Q: What does revPBE give for WZ InAs ((0001) biaxial strain, ε = -1.5%)?
A: The volume is 29.4 Å³/atom.
In experiments on unstrained InAs (F-43m), the volume is 27.79 Å³/atom (diffraction).

Task: estimate the GGA-PBE result for BiTiO3 in R3m.
Answer: volume 12.9 Å³/atom

Task: estimate the SevenNet-0 (machine-learned potential) result for FeSi-type RuSi in #198.
Answer: volume 13.0 Å³/atom

Task: estimate the GGA-PBE result for Co1 Ni1 Si1 in #156.
Answer: volume 10.8 Å³/atom

Task: estimate the SevenNet-0 (machine-learned potential) result for BaSrZr2O6 in Amm2 (+1.2% uniaxial strain along [001]).
Answer: volume 15.2 Å³/atom

Task: estimate the r²SCAN+D3(BJ) result for GeSiSb2Cl2 in Pmm2.
Answer: volume 29.6 Å³/atom

Q: What does GGA-PBE give for ZrAs in P63/mmc (started as wurtzite)?
A: The volume is 25.0 Å³/atom.

Task: estimate the GFN1-xTB (tight binding) result for C1 Ge2 Si1 in #156 (under 4 GPa).
Answer: volume 18.0 Å³/atom